Ba2PdF6 (Cmce): theory against experiment

Volume. Calculations give 18.22 Å³/atom with r2SCAN and 16.08 Å³/atom with r2SCAN+rVV10. Measurements give 18.02 Å³/atom (diffraction).